Computed values

- orthorhombic Pca2₁ HfO₂, (101) film, biaxial in-plane strain of -1%: DFT-LDA (remark: not checked against measurements) lattice constant a 5.182 Å, lattice constant b 4.928 Å, lattice constant c 4.992 Å
- La-substituted SrHfO₃ perovskite (2 La replacing Sr, 1 Sr vacancy, 8-f.u. cell), lowest-energy configuration found, zero stress, space group Pm, pseudocubic axes with a ≤ b ≤ c: r2SCAN+rVV10 (remark: not checked against measurements) lattice constant a 4.057 Å, lattice constant b 4.057 Å, lattice constant c 4.084 Å, volume per formula unit 67.22 Å³, mean bond angle at the anions that join octahedra 156.8 degrees, largest deviation of a cell angle from 90° 0.3 degrees
- polar o-Hf₀.₅Zr₀.₅O₂ co-doped on the cation sublattice with In (3.12%) and Ta (3.12%), fully relaxed Hf₁₅Zr₁₅InTaO₆₄ supercell, one special quasi-random structure: DFT-LDA (remark: not checked against measurements) lattice constant a 5.197 Å, lattice constant b 4.995 Å, lattice constant c 5.014 Å
- Zr-doped polar orthorhombic HfO₂ (Pca2₁) with Zr on 50% of cation sites, fully relaxed Hf₁₆Zr₁₆O₆₄ supercell, one special quasi-random structure: DFT (PBEsol) lattice constant a 5.242 Å, lattice constant b 5.034 Å, lattice constant c 5.056 Å
- TiO₂/HfO₂ superlattice (rutile phase, (100) stacking), 1 and 1 cation planes in turn, stress-free, space group Cmm2, the ideal rutile cell's axes: DFT (PBEsol) (remark: not checked against measurements; its symmetry isn't settled) lattice constant a 4.706 Å, lattice constant b 4.706 Å, lattice constant c 3.125 Å, volume per formula unit 34.58 Å³, largest deviation of a cell angle from 90° 1.3 degrees
- wurtzite AlN co-doped with Zn (8.33% of cation sites) and Hf (8.33% of cation sites), (0001) film, equibiaxial strain +3%, one SQS realization, cell contents Al₄₀Zn₄Hf₄N₄₈: DFT-LDA (remark: not checked against measurements) lattice constant a 3.238 Å, lattice constant c 4.839 Å
- YNiAl₃ (Pnma), lattice parameters b < a < c: r2SCAN meta-GGA lattice constant a 8.121 Å, lattice constant b 4.029 Å, lattice constant c 10.609 Å; vs lab value: a = 8.153 Å (polycrystal, X-ray powder diffraction, on the paper's own axes)
- zinc blende GaN with O on 6.25% of the anion sites and compensating vacancies on 2.08% of the cation sites, Ga₄₇N₄₅O₃ periodic cell, no epitaxial constraint, relaxed lattice: r2SCAN meta-GGA (remark: not checked against measurements) lattice constant a 4.497 Å